First-principles data

Calculations on BaSrPt2O6 [#38] (at the lattice parameters of BaCaPt2O6) with PBEsol (remark: doubtful) yield a static k value of 13.3.

Calculations on AlGa3TiO8 [#8] (at 15 GPa) with r2SCAN yield a static k value of 26.3.

Calculations on Cd2SnGeP4 [#82] with PBEsol (remark: doubtful) yield a static k value of 15.5.

Calculations on rock-salt calcium oxide with LDA yield a static k value of 14.7. Measurements on CaO (Fm-3m) find a static permittivity of 11.8 (283 K, dielectric measurement at 2 MHz).

With PBEsol, we obtain for MgCd4Te3S2 [#8] (remark: doubtful) a static k value of 10.7.

Calculations on alpha-PbBiVO5 (at 7.5 GPa) with PBEsol yield a static k value of 29.9.

Calculations on K2TeBr4I2 [#87] (ε_biax = +3% in the (001) plane) with r2SCAN yield a static k value of 9.5.

Calculations on BaPb2F6 [#71] (at 5 GPa) with r2SCAN yield a static k value of 16.8.

Calculations on YHOSe [#11] with r2SCAN+D3(BJ) yield a static k value of 12.3.

Calculations on Al2Se5 [#87] (+2% uniaxial strain parallel to [100]) with PBEsol yield a static k value of 19.9.

Calculations on MgZnCdO3 [P1] with PBEsol (remark: doubtful) yield a static k value of 9.3.

Calculations on BeCuAgSiS4 [#82] with r2SCAN+D3(BJ) yield a static k value of 8.4.

With PBEsol, we obtain for NaZnSeH [#166] (ε_biax = +1.5% in the (11-20) plane) a static k value of 10.9.

With r2SCAN, we obtain for CsAg2Cl2I [#11] a static k value of 6.9.

Calculations on Cd3Al3SbAs2Se3 [#8] with PBEsol (remark: doubtful) yield a static k value of 11.9.

With r2SCAN, we obtain for MgCdZn2S4 [#8] a static k value of 8.1.

With PBEsol, we obtain for MgTiIrGa [#216] (remark: doubtful) a static k value of 37.2.

With r2SCAN+D4, we obtain for Ba4SeTe3 [#47] a static k value of 12.3.

Calculations on Cd4MgS5 [#119] with PBEsol yield a static k value of 9.0.

Calculations on TlMgScCl6 [#149] with r2SCAN yield a static k value of 8.6.

Calculations on Cu2GaBTe4 [#82] (+1% uniaxial strain parallel to [100]) with PBEsol (remark: doubtful) yield a static k value of 14.4.

With r2SCAN+D3(BJ)-ATM, we obtain for Cs5CuSb2 [#166] a static k value of 13.3.

With PBEsol, we obtain for Rb2CaCdAs2 [#115] (remark: doubtful) a static k value of 13.5.

With PBEsol, we obtain for Pt2IBr3 [P1] (-1% biaxial strain in the (001) plane) (remark: doubtful) a static k value of 9.7.